DFT results

* ClH₂LiO (Cmcm): DFT-HSE06 calculated minimum direct band gap 7.176 eV
* α-aluminium arsenate, in the unit cell of AlPO₄: PBE+D3(BJ) calculated minimum direct band gap 3.909 eV
* SiO2 (P6422), -2.4% biaxial strain in the (0001) plane: HSE06+D3(BJ) calculated minimum direct band gap 7.577 eV; vs expt.: unstrained SiO2 (P42/mnm): optical gap = 8.75 eV (single crystal, 290 K, optical absorption threshold)
* ordered Ga₀.₇₅Al₀.₂₅N (P3m1), P = 10 GPa: HSE06@PBE calculated minimum direct band gap 4.053 eV; vs expt.: Ga0.75Al0.25N (alloy, P63mc): band gap = 3.95 eV (film, 106 nm, 300 K, spectroscopic ellipsometry)
* ordered AlSe₀.₅S₀.₅, isolated sheet, under an in-plane biaxial strain of +2%: HSE06@PBE calculated minimum direct band gap 3.409 eV
* Al₃Ga₃In₂N₈ (Pm), shear strain of +3.38% between the [001] and [010] directions: DFT-PBE calculated minimum direct band gap 0.985 eV
* ordered Zr₀.₅Hf₀.₅O₂ (I4̄m2): HSE06@PBE calculated minimum direct band gap 6.303 eV
* chalcopyrite-type zinc silicon phosphide: HSE06@PBE calculated minimum direct band gap 1.986 eV; vs expt.: smallest direct gap = 2.96 eV (298 K)
* ordered RuSi₀.₂₅Ge₀.₇₅ (R3): AM05 (remark: doubtful: the gap is so narrow that the bands may be crossed or inverted) calculated minimum direct band gap 0.231 eV
* CFK₃O₃ (R3̄c): HSE06@PBE calculated minimum direct band gap 5.661 eV
* Al₂O₆SrZr (R32), P = 4 GPa: DFT-PBEsol calculated minimum direct band gap 3.623 eV
* GaInO₃ (C2/m), P = 4 GPa: HSE06@PBE calculated minimum direct band gap 3.167 eV; vs expt.: GaInO3 (β-Ga2O3 type, C2/m) at ambient pressure: band gap = 3.3 eV (approximate)
* Bi2Al2As3Br3, sheet: HSE06@PBE calculated minimum direct band gap 1.499 eV
* HfO₈TiZr₂ (I4̄2m), +2.25% (001) biaxial strain: PBEsol+U calculated minimum direct band gap 3.561 eV
* Ba₂HfO₆Zr (P4/mmm), P = 8 GPa: r²SCANh calculated minimum direct band gap 4.955 eV
* MgO₆Sc₂Zr (P2₁/c): DFT-PBE calculated minimum direct band gap 4.100 eV
* AlTaO4 (Pbcn), -2% biaxial strain in the (100) plane: HSE06@PBE calculated minimum direct band gap 5.476 eV
* Cu₂S₄TiZn (I4̄2m): DFT-PBE calculated minimum direct band gap 0.831 eV
* BiCdSbTe₄, isolated sheet: DFT-HSE06 calculated minimum direct band gap 1.236 eV
* Al₂HfO₆Pb (I4̄2m): HSE06@PBE calculated minimum direct band gap 4.630 eV
* PbMoO5 (Amm2): DFT-HSE06 calculated minimum direct band gap 1.753 eV
* Cd₂MgO₄Sn (P4mm), P = 10 GPa: HSE03 calculated minimum direct band gap 1.872 eV
* aluminium sulfide (R3̄c), -3% (0001) biaxial strain: HSE06@PBE calculated minimum direct band gap 3.364 eV; vs expt.: unstrained Al2S3 (α, P61): band gap = 4.1 eV (300 K)
* InN₃ScY (P3m1), shear strain of +3% between the [112̄0] and [11̄00] directions: PBE0 calculated minimum direct band gap 3.839 eV